1. HfGe$_{2}$Te$_{5}$ (space group Cmcm, orthorhombic): HSE06 hybrid DFT calculated band gap 0.4 eV
2. NbC (space group P6$_{3}$/mmc, hexagonal): r2SCAN meta-GGA calculated band gap 0.0 eV [experimental value: NbC (Fm-3m): band gap 0 eV (a metal, no gap)]
3. SrB$_{2}$S$_{4}$ (space group I422, tetragonal): r2SCAN meta-GGA calculated band gap 2.8 eV
4. TiO2 (space group P2/m): r2SCAN meta-GGA calculated band gap 2.3 eV [experimental value: TiO2 (phase not stated): band gap 3.2 eV (pure)]
5. BiNbHTe (space group R3m, rhombohedral): r2SCAN meta-GGA calculated band gap 0.0 eV
6. Y$_{2}$PtN$_{2}$ (space group I4/mmm, tetragonal): r²SCAN+D4 calculated band gap 0.0 eV
7. ScZrCN (space group P4/nmm, tetragonal): r2SCAN meta-GGA calculated band gap 0.0 eV
8. AcSbO4 (space group I41/a): r2SCAN meta-GGA calculated band gap 3.4 eV
9. YIn$_{2}$ (space group P6$_{3}$/mmc, hexagonal): r2SCAN meta-GGA calculated band gap 0.0 eV
10. Zn$_{2}$(NH$_{2}$)F$_{3}$ (space group Pnma, orthorhombic): r²SCAN+rVV10 calculated band gap 2.4 eV
11. rhombohedral ZnIn$_{2}$S$_{4}$ (space group R3m, rhombohedral): HSE06 hybrid DFT calculated band gap 1.0 eV [experimental value: band gap 2.86 eV (300 K, direct, allowed, optical)]
12. half-Heusler ScPtSb: DD-r²SCANH with spin-orbit coupling calculated band gap 0.9 eV
13. ZrVO$_{3}$(PO$_{4}$) (space group P$\bar{1}$, triclinic): r2SCAN meta-GGA calculated band gap 3.1 eV
14. AgSe2 (space group Pnnm): DFT (PBEsol) calculated band gap 0.0 eV
15. KBiSe2 (space group Fdd2): HSE06 hybrid DFT calculated band gap 2.1 eV [experimental value: KBiSe2 (R-3m): band gap 1.09 eV (powder, diffuse reflectance)]
16. Cd(SeCN)$_{2}$ (space group P2$_{1}$/c, monoclinic): HSE06 hybrid DFT calculated band gap 3.7 eV
17. KClF$_{2}$ (space group R$\bar{3}$m, rhombohedral): HSE06 hybrid DFT calculated band gap 5.6 eV
18. HgIn$_{2}$S$_{4}$ (space group R3m, rhombohedral): HSE06 hybrid DFT calculated band gap 0.0 eV [experimental value: HgIn2S4 (spinel, Fd-3m): band gap 2.0 eV (300 K, direct, optical)]
19. K$_{3}$AgCl$_{4}$ (space group R3m, rhombohedral): DD-RSH-CAM with spin-orbit coupling calculated band gap 6.9 eV
20. ScMgIrPt (space group F-43m): r2SCAN meta-GGA calculated band gap 0.0 eV
21. LiGaGe2N4 (space group I-4): HSE06 hybrid DFT calculated band gap 3.9 eV
22. KMnSb (space group P4/nmm, tetragonal): HSE06 hybrid DFT calculated band gap 1.8 eV
23. Li$_{2}$Tl$_{2}$SiO$_{4}$ (space group P2$_{1}$, monoclinic): HSE06 hybrid DFT calculated band gap 2.4 eV
24. Cs$_{2}$PbAs$_{2}$ (space group Ibam, orthorhombic): r²SCAN+rVV10 calculated band gap 0.8 eV